In experiments on CdTi2 (I4/mmm), the volume is 18.36 Å³/atom (diffraction). According to r2SCAN+rVV10, CdTi₂ (I4/mmm, tetragonal) has a V/N of 18.0 Å^3/atom.

According to DFT-LDA, CaInCl3 (Cmcm) has a V/N of 25.5 Å^3/atom.

According to DFT-LDA, RuMgAs (P4/nmm, tetragonal) has a V/N of 16.5 Å^3/atom.

At the r²SCAN level, GaIr₂Sc (Fm-3m, cubic) ((110) in-plane biaxial strain of -1%) shows a V/N of 14.8 Å^3/atom.

At the GGA-PBEsol level, TlHg₂LiSe₂O₂ (C2, monoclinic) shows a V/N of 20.4 Å^3/atom.

At the GGA-PBEsol level, GaKSe₂ (C2/c, monoclinic) ((001) in-plane biaxial strain of +2.4%) shows a V/N of 30.4 Å^3/atom.

At the r2SCAN+SOC level, Zn₄SSe₃ (P3m1, trigonal) ((0001) in-plane biaxial strain of -0.5%) shows a V/N of 21.8 Å^3/atom.

At the r²SCAN level, Bi₂Zn₃CaN₆ (P1, triclinic) shows a V/N of 14.8 Å^3/atom.

According to r2SCAN+rVV10, Ga₂CO (R-3m, rhombohedral) has a V/N of 10.9 Å^3/atom.

At the PET-OMat-S+D3(BJ) (machine-learned potential) level, ZrTe₂S₆ (C2/m, monoclinic) shows a V/N of 23.7 Å^3/atom.

At the PET-MAD-S 1.6 (machine-learned potential) level, Al₂GaN₂P (Cm, monoclinic) shows a V/N of 13.4 Å^3/atom.

At the GGA-PBEsol level, Ag2InGaO4 (Pmma) shows a V/N of 13.2 Å^3/atom.